Simulation summary

r2SCAN+D3(BJ) gives CuC₂N₂Se₂ (P-1) a net magnetic moment of 0.14 μB/atom.
PBEsol+SOC predicts that L12 MnPt3 (Pm-3m) (-1% biaxial strain in the (111) plane) has a net magnetic moment of 1.04 μB/atom. In the lab, unstrained MnPt3 (Pm-3m) shows a saturation moment per atom of 1.01 μB.
PBEsol gives SnMoGe₂ (Pmc2₁) (lattice fixed to that of SnPbGe₂) a net magnetic moment of 0.20 μB/atom.
TPSS gives Heusler Co₂MnGa a net magnetic moment of 1.03 μB/atom. Experiment gives it a saturation moment per atom of 1.01 μB (L21, spontaneous magnetisation at 4.2 or 5 K).
HSE06 predicts that MnCo₂In (Fm-3m) has a net magnetic moment of 1.94 μB/atom.
WC predicts that LaIrCo₂ (C2/m) has a net magnetic moment of 0.49 μB/atom.
HSE12s predicts that EuTi₂Ir₂ (I4/mmm) (lattice fixed to that of CaTi₂Ir₂) has a net magnetic moment of 1.48 μB/atom.
N12 gives CsVSSe2 (P-1) a net magnetic moment of 0.08 μB/atom.
HSE06 predicts that YCrF₆ (Fm-3m) has a net magnetic moment of 0.38 μB/atom.
PBEsol gives MnHfF₆ (P-1) a net magnetic moment of 0.00 μB/atom.
AM05 predicts that Rh₈CoNi (P2/m) has a net magnetic moment of 0.28 μB/atom.
LAK predicts that Ni₂AuCu (Cmmm) has a net magnetic moment of 0.35 μB/atom.